Calculated properties

At the GGA-PBE level, B3N2P [Cm] (+2.4% uniaxial strain along [010]) shows an electron effective mass of 0.50 electron masses.

According to GGA-PBE, orthorhombic TmFeSb₃ [Pbcm, No. 57] has a lattice constant a of 12.33 Å, a lattice constant b of 6.071 Å and a lattice constant c of 6.004 Å.

At the rev-vdW-DF2 level, trigonal Pd₃P₂S₈ [P3̄m1, No. 164] ((0001)-plane biaxial strain: -1.5%, cell clamped out of plane) shows an electron effective mass of 1.08 electron masses.

According to r²SCAN, CuMn2S4 [Fd-3m] (at 1.5 GPa) has a density of states within about 0.4 eV of the Fermi level of 0.375 states/eV per atom, a spin polarisation near the Fermi level of 89.62 % and a largest spin moment on one atom of 3.637 μB.

According to GFN1-xTB (tight binding), trigonal W₂Mo₂SSe₇ [P3m1, No. 156] (ε_biax = -0.8% in the (0001) plane) (remark: doubtful) has a hole mass (harmonic mean over directions) of 0.965 m_e.

At the GGA-PBEsol level, CuSbSe2 [P3m1] shows a density of states within about 0.2 eV of the Fermi level of 0.408 states/eV per atom and a mean Fermi velocity of 4.145 10⁵ m/s.

According to revPBE, tetragonal Pd [I4/mmm, No. 139] (remark: doubtful: it includes the strain energy of another functional's geometry) has an energy relative to the hcp structure of 9.25 meV/atom.

According to GW (G0W0@PBEsol), monoclinic Hf₃SnO₈ [P2/m, No. 10] (at 3 GPa) has a computed smallest direct gap of 4.727 eV.

At the rSCAN level, hexagonal MnTe [P6₃/mmc, No. 194] shows a largest spin moment on one atom of 4.119 μB. As measured, it has an ordered moment of 5 μB (NiAs type, for Mn).

At the GGA-PBEsol level, cubic TiNiGe [F4̄3m, No. 216] (in the TiNiSn lattice) shows a bulk modulus of 77 GPa.

According to r²SCAN, monoclinic Li₄Nb₃Mn₃Te₂O₁₆ [Cm, No. 8] (+2.4% [010] uniaxial strain, lateral dimensions fixed) (remark: not the ground state; doubtful) has a hole mass (harmonic mean over directions) of 5.625 m_e.

According to GGA-PBE, tetragonal ZrSiTe [P4/nmm, No. 129] has a density of 5.965 g/cm³, a mean distance to the nearest neighbour of 2.792 Å, a lattice constant a of 3.691 Å, a lattice constant c of 10.09 Å and a mean distance from the Si site to its 8 nearest neighbours of 2.716 Å. Experiment gives it a density of 6.309 g/cm³ (tetragonal, X-ray density from lattice parameters) and a = 3.7, c = 9.51 Å.

At the r²SCAN level, orthorhombic KNaNiF₄ [Fmm2, No. 42] ((001)-plane biaxial strain: -1.5%, cell clamped out of plane) (remark: doubtful) shows a computed band gap of 3.5 eV.

At the GGA-PBEsol level, anhydrite (CaSO₄) (ε_biax = -0.5% in the (100) plane) shows an energy relative to the unstrained cell of 0.554 meV/atom and a mean in-plane stress, positive in tension of -0.908 GPa.

At the LAK level, orthorhombic Ni₃Zn₃GaSb [Amm2, No. 38] (at 12 GPa) shows a density of states within about 0.2 eV of the Fermi level of 0.348 states/eV per atom.

At the MACE-MPA-0 (machine-learned potential) level, monoclinic Ge₃CO₈ [C2, No. 5] (remark: without LO-TO splitting) shows a highest zone-center phonon of 947 cm⁻¹.

At the HSE06@PBE level, trigonal Cd₄Zn₂SSe₅ [P3m1, No. 156] (ε_biax = -1.5% in the (0001) plane) shows a computed smallest direct gap of 1.454 eV.

According to DFT-LDA, monoclinic CoNi₄Si₁₀ [C2/m, No. 12] (remark: doubtful: it includes the strain energy of another functional's geometry) has a formation energy of -0.5 eV per atom.

According to PW91, orthorhombic PdNiSi₂ [Pmn2₁, No. 31] ((100)-plane biaxial strain: +1%, cell clamped out of plane) has a density of states within about 0.2 eV of the Fermi level of 0.279 states/eV per atom.

At the GGA-PBE level, monoclinic TaSi₅C₅Sn [Cm, No. 8] shows a volume of 13 Å³ per atom.

According to HSE06@PBE, Cs2Sn2Cl3Br3 [P4mm] (+1.6% uniaxial strain along [100]) has a computed smallest direct gap of 1.105 eV. Measurements on unstrained CsSnCl1.5Br1.5 (alloy, Pm-3m) find a band gap of 2.26 eV (diffuse reflectance).

At the GGA-PBE level, orthorhombic MnPBr [Pca2₁, No. 29] (spin-restricted) shows a computed band gap of 0.0 eV.

According to GGA-PBEsol, cubic Pb₂HfTiO₆ [Fm3̄m, No. 225] (ε_biax = +1.5% in the (001) plane) has an energy relative to the unstrained cell of 6.004 meV/atom and a mean in-plane stress, positive in tension of 5.113 GPa.

At the GGA-PBEsol level, monoclinic Au₃Ag₂Sn [C2/m, No. 12] (ε_biax = +2.4% in the (001) plane) shows a density of states within about 0.2 eV of the Fermi level of 0.270 states/eV per atom and a mean in-plane stress, positive in tension of 4.066 GPa.

At the GGA-PBE level, tetragonal YSc₂GaN₄ [P4/mmm, No. 123] shows a bulk modulus of 175 GPa.

At the GFN1-xTB (tight binding) level, cubic CuPt₇ [Fm3̄m, No. 225] shows a volume of 17 Å³ per atom. Experimentally, CuPt7 (Fm-3m) has a volume of 14.77 Å³/atom (diffraction).

According to r²SCAN, AlB2-type TaB2 [P6/mmm] has an elastic constant C13 of 208.9 GPa, an elastic constant C33 of 470.8 GPa, an elastic constant C44 of 220.0 GPa, a Poisson's ratio (Hill average) of 0.230, a longitudinal speed of sound in a polycrystal of 6.960 km/s and a transverse speed of sound in a polycrystal of 4.121 km/s.

According to LAK, monoclinic ZrSi₇C₅Ge₃ [Pm, No. 6] (remark: doubtful: it includes the strain energy of another functional's geometry) has a formation energy of 0.2 eV per atom.

At the PET-OMat-S (machine-learned potential) level, tetragonal PbHgS₂ [P4̄m2, No. 115] (remark: doubtful: the cell is unstable against strain in DFT) shows an elastic constant C11 of 51.70 GPa, an elastic constant C12 of 31.61 GPa, an elastic constant C13 of 37.84 GPa, an elastic constant C33 of 49.33 GPa and an elastic constant C44 of -13.40 GPa.

According to r²SCAN, trigonal NbZr₂O₆ [P3̄m1, No. 164] (ε_biax = +1.2% in the (0001) plane) has an energy relative to the unstrained cell of 2.695 meV/atom and a mean in-plane stress, positive in tension of 3.325 GPa.

At the PBE+D3(BJ) level, Sn2Re2S7Se [P3m1] (+2% biaxial strain in the (0001) plane) shows a strain normal to the (0001) plane of -0.802 %.

At the GGA-PBEsol level, orthorhombic MnFe₂PdB₂ [Cmm2, No. 35] shows a volume of 9 Å³ per atom.